compound; symmetry; system; theory; result; experiment
CoMoO₃F₂; #63; -; PBE+U; "cell length a 3.624 angstrom; lattice constant b 10.24 angstrom; lattice constant c 9.874 angstrom"; -
PtCoGeSi; Pmc21; -1.5% uniaxial strain along [100]; PBE; "cell length a 3.424 angstrom; lattice constant b 6.159 angstrom; lattice constant c 5.409 angstrom; density ρ 10.33 g/cm³; average nearest-neighbor distance 2.332 angstrom; min. Ge–1NN distance 2.357 angstrom"; -
cubic potassium antimonide; -; at 0.5 GPa; PBEsol; "cell length a 8.282 angstrom; density ρ 2.795 g/cm³; average nearest-neighbor distance 3.586 angstrom; min. Sb–1NN distance 3.586 angstrom; maximum first-shell bond length around antimony 3.586 angstrom; volumetric change -3.130 %"; "K3Sb (Fm-3m) at ambient pressure: a = 8.49 Å; K3Sb (cubic, Fm-3m) at ambient pressure: density = 2.59 g/cm³ (X-ray density)"
G-phase Mg₆Ni₁₆Ge₇; -; -; PBE; cell length a 11.53 angstrom; a = 11.532 Å (Mg6Cu16Si7 type, x-ray diffraction)
TaWMo; #42; +3% biaxial strain in the (001) plane; PBE; "cell length a 3.308 angstrom; lattice constant b 4.726 angstrom; lattice constant c 13.19 angstrom; density ρ 14.85 g/cm³; average nearest-neighbor distance 2.720 angstrom; min. W–1NN distance 2.694 angstrom"; -
Ge₂As₂Te₅; #164; -; rev-vdW-DF2; "cell length a 4.149 angstrom; lattice constant c 16.68 angstrom; density ρ 6.231 g/cm³; average nearest-neighbor distance 2.915 angstrom; min. As–1NN distance 2.857 angstrom; maximum first-shell bond length around arsenic 3.028 angstrom"; a = 4.084, c = 17.01 Å (trigonal), density = 6.3 g/cm³ (trigonal, X-ray density)
CdHgSbCl; #156; at 0.5 GPa; PBE; "cell length a 4.773 angstrom; lattice constant c 7.055 angstrom; density ρ 5.611 g/cm³; average nearest-neighbor distance 2.735 angstrom; mean distance d_avg of the 4 nearest atoms from the Sb site 2.764 angstrom"; -
chromium(III) telluride; #148; +2.4% uniaxial strain along [0001]; LDA; "cell length a 6.593 angstrom; lattice constant c 17.52 angstrom; density ρ 7.356 g/cm³; average nearest-neighbor distance 2.650 angstrom; min. Te–1NN distance 2.645 angstrom; maximum first-shell bond length around tellurium 2.669 angstrom"; unstrained Cr2Te3 (P-31c): density = 7 g/cm³